Within LDA, monoclinic TiSnS2Se2 (P2/m) is found to have a density of states N(E) averaged over approximately EF ± 0.2 eV of 0.267 states/eV per atom.
Within SevenNet-0+D3(BJ) (machine-learned potential), B2NP (Cm) (remark: without LO-TO splitting) is found to have a highest phonon wavenumber at q = 0 (without LO–TO splitting) of 1145 cm-1.
BaCaTi2O6 (P4/mmm) (-0.5% uniaxial strain along [110]) was studied in r2SCAN, where its V/N equals 12.1 A^3/atom.
TiNbCu3 (I4mm) was studied in PBEsol, where its density of states N(E) averaged over approximately EF ± 0.2 eV equals 0.605 states/eV per atom, its spin polarization near EF equals 0.36 % and its maximum spin magnetic moment on a single atom equals 0.186 Bohr magnetons.
rhombohedral LiBiSn2O6 (R3) was studied in SCAN, where its me* equals 0.84 mₑ.
triclinic NaH4N3C3O4 (P-1) was studied in HSE06@PBE, where its theoretical direct band gap equals 6.234 eV. In experiments on NaH4N3C3O4 (P-1), the optical gap is 5.06 eV (powder, UV/Vis absorption edge).
Within PBE, Hf3TiO8 (C222) (-1% biaxial strain in the (001) plane) is found to have a maximum first-shell bond length around titanium of 2.032 Å and a (001) out-of-plane strain of 1.187 %.
Within MACE-MPA-0 (machine-learned potential), RuCu2Al6 (I4/mmm) (at 3 GPa) is found to have a V/N of 16.0 A^3/atom.